First-principles data

Crystal	Symmetry	Case	Theory	Result	experimental value
Pd₂Cu₂Zn₃Sn	No. 69	wavelength: 800, thickness: 10	PBEsol	CIELAB chroma C*ab 14; solar absorptance of a flat surface 27 %; T_vis (daylight, 10 nm thick film) 39 %; bandwidth of hyperbolic dispersion 0.00 eV; difference in %R between polarizations (λ = 800 nm) 4 points	-
Bi₂InSe₄I	No. 160	-	r²SCAN with spin-orbit coupling	r²SCAN spin-splitting energy ΔE at the VBM 110 meV; spin splitting at the bottom of the conduction band with the r2SCAN meta-GGA 371 meV; Rashba parameter at the conduction band minimum (r2SCAN) 2.59 eV Å; proportion of conduction band edge spin polarization along one axis, r2SCAN meta-GGA 50 %; overall single-axis fraction of the CBM spin texture (r2SCAN) 50 %	-
Li₅Pb₂	No. 166	-	r2SCAN	density 5.57 g/cc; energy above the convex hull of competing phases 4 meV/atom; E_coh per atom 2.32 eV/atom; density of states at the Fermi energy 0.18 per eV per atom	-
NaSn₂Bi₂	No. 166	-	isotropic Eliashberg theory in PBEsol	superconducting transition temperature from isotropic Eliashberg theory 2.2 K	-
Ba₄Cu₇Si₃P₁₃	No. 161	-	r2SCAN	density 4.84 g/cc; E_coh per atom 4.03 eV/atom	-
TaSbO4	C2/c	-	HSE06	computed smallest direct gap 3.77 eV	TaSbO4 (Pna21): band gap 3.7 eV (powder, diffuse reflectance)
CsIn₃O₅	No. 47	-	r2SCAN	atomic volume 15.9 Å3/atom	-
TlGaNH	No. 156	treated as non-magnetic	HSE06+D3	formation energy per atom -0.12 eV/atom	-
Hg₃GeF₆	No. 65	-	rev-vdW-DF2	computed electronic band gap 1.31 eV	-
K₂TlPO₄	No. 44	-	HSE06 with spin-orbit coupling	single-axis share of the spin texture at the conduction band minimum in HSE06 75 %; CB-edge spin splitting Δc from HSE06 5 meV; HSE06+SOC band gap 4.79 eV; uniaxial share of the spin texture around the valence band maximum, calculated with HSE06 86 %; spin splitting at the top of the valence band with the HSE06 hybrid functional 3 meV; CBM Rashba splitting coefficient calculated with HSE06 0.11 eV Å	-
NaLi₂NbSe₄	No. 5	-	DD-r²SCANH with spin-orbit coupling	DD-r²SCANH Eg(min. direct) − Eg(fundamental) 0.06 eV	-
AgCrGeS4	P2/m	-	r²SCANh	energy gap at the r²SCANh level 0.92 eV; offset of the lowest direct bandgap above the fundamental bandgap with the r2SCANh hybrid functional 0.41 eV	-